We ran revPBE+D3(BJ) on In5AlN6 (space group Cm, no. 8) and found that its calculated minimum direct band gap is 0.252 eV.

We ran PBEsol on ordered Cd0.75Zn0.25Te0.5Se0.5 (space group Pm, no. 6) and found that its calculated minimum direct band gap is 0.322 eV.

When Ga3Al3P5As (space group Pmm2, no. 25) (uniaxial strain ε = -1% along [100]) is calculated with HSE06@PBE, the calculated minimum direct band gap is 2.152 eV.

When thortveitite-type In2Si2O7 (P = 12 GPa) is calculated with LDA, the calculated minimum direct band gap is 3.289 eV.

We ran HSE06@PBE on Ga5Al3Se8 (space group P3m1) (+1% biaxial strain in the (0001) plane) and found that its calculated minimum direct band gap is 1.719 eV.

We ran HSE06 on a 2D form of SbAlSeTe2 and found that its calculated minimum direct band gap is 1.649 eV.

As measured, BP (F-43m) has a smallest direct gap of 4.25 eV (film, photo- and electroreflectance). We ran PBE on zinc-blende BP and found that its calculated minimum direct band gap is 3.402 eV.

We ran PBE0@PBE on Sb2Se2Te (space group R-3m, no. 166) (+2% biaxial strain parallel to (0001)) and found that its calculated minimum direct band gap is 0.821 eV.

Experimentally, AlAs (F-43m) has a smallest direct gap of 3.02 eV (298 K, at zone centre). We ran r²SCAN on zinc-blende AlAs (space group F-43m) and found that its calculated minimum direct band gap is 2.617 eV.

When Sc3InAl3N7 (space group I4mm, no. 107) is calculated with SCAN, the calculated minimum direct band gap is 0.768 eV.

When ordered Sn0.5Ge0.5O2 (space group P-42_1m, no. 113) is calculated with HSEsol, the calculated minimum direct band gap is 2.813 eV.

When Ba2TiSnO6 (space group P4/mmm, no. 123) (under uniaxial strain of +4.5% in the [110] direction, other dimensions fixed) is calculated with r²SCAN, the calculated minimum direct band gap is 2.217 eV.